Computed values

[HSE03] (0 1 0) ordered Zr0.5Ti0.5O2 surface (No. 18), 12.8 Å film: computed band gap = 4.0 eV; vs measured: bulk Zr0.5Ti0.5O2 (alloy, Pbcn): band gap 3.65 eV (diffuse reflectance at room temperature)
[optB88-vdW] AlScY2O6, thin film exposing the (11-20) face, about 8 Å thick, with Se for the outermost O: computed band gap = 2.4 eV
[revPBE] (1 1 1) bcc potassium surface, 12.1 Å film: computed band gap = 0.0 eV; vs measured: bulk K (bcc, Im-3m): band gap 0 eV (a metal, no gap)
[WC] Ta2O5 (tantalum pentoxide) (No. 65), (0 1 0) surface plane, 13.0 Å film: computed band gap = 0.7 eV; vs measured: bulk Ta2O5 (Amm2): band gap 4.0 eV (powder, diffuse reflectance)
[DFT-PBEsol] VTiNb2Se8 (No. 12): computed band gap = 0.0 eV
[HSEsol] PbSiCS (R3m), sheet, 2 layers: computed band gap = 0.8 eV
[PBE+D3(BJ)] ordered Sn0.25Si0.25Ge0.5 (No. 31) (remark: doubtful: so small a gap may close between the k-points): computed band gap = 0.0 eV
[HSEsol] Cd4TeSe3 (P-43m): computed band gap = 1.2 eV
[DFT (r2SCAN)] LaSi2TaO8 (No. 119): computed band gap = 3.4 eV
[DFT-PBEsol] Ni2CoFe5 (No. 35): computed band gap = 0.0 eV
[DFT-PBEsol] Ag8SO3 (No. 216): computed band gap = 0.4 eV
[HSEsol] CrNaF4 (No. 10): computed band gap = 4.8 eV
[HSE06@PBE] InGaPAs (Cm): computed band gap = 1.2 eV
[hybrid DFT (HSE06)] Pb3Sn3Ge6Si8 (No. 6) (remark: doubtful: the step to a band edge, which was taken from another method's bands, may not hold here): computed band gap = 0.0 eV
[rev-vdW-DF2] Tl2O (thallium(I) oxide) (No. 166), freestanding sheet, 3 layers: computed band gap = 0.8 eV
[HSE06@PBE] ordered Pb2Hf0.5Zr0.5SnO6 (No. 38): computed band gap = 3.4 eV
[DFT (r2SCAN)] gamma-CuBr (F-43m), (110) surface, 8.1 Å film: computed band gap = 1.7 eV; vs measured: bulk CuBr (γ, F-43m): band gap 2.91 eV (298 K, direct)
[DFT-PBEsol] In (indium) (No. 194), (0001) surface plane, 19.4 Å film: computed band gap = 0.0 eV; vs measured: bulk In (I4/mmm): band gap 0 eV (a metal, no gap)
[PBE0@PBE] monoclinic HfO2 (P21/c), (010) surface, 10.3 Å film: computed band gap = 4.0 eV; vs measured: bulk HfO2 (P21/c): band gap 5.9 eV
[DFT (r2SCAN)] In3P2As (P3m1), (11-20) surface, 4.3 Å film: computed band gap = 2.0 eV
[hybrid DFT (HSE06)] Bi3Sb5S6Se6, freestanding sheet: computed band gap = 1.3 eV
[PBE+D3(BJ)] rock-salt MgS (Fm-3m), (110) surface, 11.0 Å film: computed band gap = 1.6 eV
[DFT-PBE] NaLiC2 (Imm2), (100) surface, 6.1 Å film: computed band gap = 3.4 eV
[r2SCAN+D3(BJ)] MoSSe (No. 8), freestanding sheet, 2 layers: computed band gap = 1.3 eV; vs measured: MoSSe (P3m1): band gap 1.96 eV (film, 1 layer, 13 K, scanning tunnelling spectroscopy)
[r2SCAN+D3(BJ)] W2MoS5Se (Cm), sheet, 1 layer: computed band gap = 1.8 eV
[DFT-PBEsol] rammelsbergite (NiAs2) (Pnnm), (010) surface, 5.8 Å film: computed band gap = 0.0 eV; vs measured: bulk NiAs2 (β, rammelsbergite, marcasite type, Pnnm): band gap 0.05 eV (ceramic, approximate thermal gap from 400-500 K data, sintered sample, resistivity versus temperature)
[DFT (LDA)] (1 1 0) rock-salt lead selenide surface (No. 225), 17.4 Å film: computed band gap = 0.5 eV; vs measured: bulk PbSe (rocksalt, Fm-3m): band gap 0.26 eV (direct)
[DFT-PBEsol] (1 0 0) Hf4N3 surface (No. 139), 11.2 Å film: computed band gap = 0.0 eV
[HSE06@PBE] ordered GaTe0.5Se0.5, freestanding sheet: computed band gap = 1.9 eV
[hybrid DFT (HSE06)] ordered Hg0.5Cd0.5Se0.5Te0.5 (No. 160): computed band gap = 0.3 eV
[PBE0@PBE] α-quartz BeF2 (P3121), (0001) surface, 10.4 Å film: computed band gap = 10.2 eV
[PBE+D4] GaS (gallium(II) sulfide) (No. 166), freestanding sheet, 1 layer: computed band gap = 2.5 eV; vs measured: GaS (3-layer polytype, R-3m): band gap 2.55 eV (film, room-temperature photoluminescence)